Simulation summary

UO3 in P212121 by r²SCAN -> volume 13 Å³ per atom; vs observed: UO3 (Pm-3m): volume 17.82 Å³/atom (diffraction)
Zr2Ti2TeSe4S3 in Pm by rev-vdW-DF2 -> volume 23 Å³ per atom
Ba3SrTaNbO9 in P3m1 by r²SCAN -> volume 16 Å³ per atom
Mg8Si3Ge in Pm-3m by r²SCAN -> volume 21 Å³ per atom
SrRhF6 in R-3m by r2SCAN+D3(BJ) -> volume 13 Å³ per atom
half-Heusler VCoGe by SevenNet-l3i5 (machine-learned potential) -> volume 14 Å³ per atom
ZrMn6AlSn5 in P-6m2, #187 by r²SCAN -> volume 18 Å³ per atom
Ge2Si5 in C2/m, #12 by GGA-PBEsol -> volume 21 Å³ per atom
ordered MoS1.5Se0.5 in Pmc21, #26 by r2SCAN+D3(BJ)-ATM -> volume 19 Å³ per atom
Zr6Cu2PN in C2/m, #12 by HSE06 -> volume 18 Å³ per atom
Y5NiTe4 in I4/m, #87 by HSE06 -> volume 28 Å³ per atom
Al8Si in I4/mmm, #139 by PET-OMat-S (machine-learned potential) -> volume 16 Å³ per atom